Formula; Symmetry; Case; Functional; Result; experiment
Y3RhSi3; No. 2; Ge at the Si position (next to 1 Rh, 1 Si and 7 Y), 1 out of 12; DFT (r2SCAN); "cell parameter a 4.227 angstrom; length of lattice vector b 5.701 angstrom; cell length c 12.89 angstrom; average nearest-neighbor distance at the 9-coordinate dopant site 2.926 angstrom; volume change per atom 0.341 %"; -
Ti4N; Cmmm; C substituting for N, 1 in 6; DFT (r2SCAN); "cell parameter a 6.956 angstrom; length of lattice vector b 6.960 angstrom; cell length c 3.029 angstrom; average nearest-neighbor distance at the 6-coordinate dopant site 2.091 angstrom; volume change per atom 0.592 %"; -
kesterite-type copper zinc germanium sulfide; -; -; DFT (r2SCAN); "cell parameter a 5.308 angstrom; cell length c 10.52 angstrom"; a = 5.343, c = 10.511 Å (295 K, neutron powder Rietveld refinement)
Cs2PtF4Cl2; No. 139; -; hybrid DFT (HSE06); "cell parameter a 7.111 angstrom; cell length c 8.692 angstrom; volumetric mass density 4.592 g/cm^3; average nearest-neighbor distance 2.345 angstrom; smallest interatomic separation 1.953 angstrom"; -
YCo3Ga2; No. 191; La at the Y position (6-fold site), 1 out of 6; DFT (r2SCAN); "cell parameter a 8.807 angstrom; cell length c 4.012 angstrom; average nearest-neighbor distance at the 6-coordinate dopant site 2.869 angstrom; volume change per atom 0.929 %"; -
Ga2S2Te; No. 109; Sb at the S position, 1 out of 12; DFT (r2SCAN); "cell parameter a 7.165 angstrom; cell length c 10.46 angstrom; average nearest-neighbor distance at the 3-coordinate dopant site 2.627 angstrom; volume change per atom 2.943 %"; -
CaYPd6; No. 187; -; DFT (r2SCAN); "cell parameter a 5.853 angstrom; cell length c 4.664 angstrom"; -
CaCu2Al2; No. 129; -; DFT (r2SCAN); "cell parameter a 4.168 angstrom; cell length c 10.25 angstrom"; -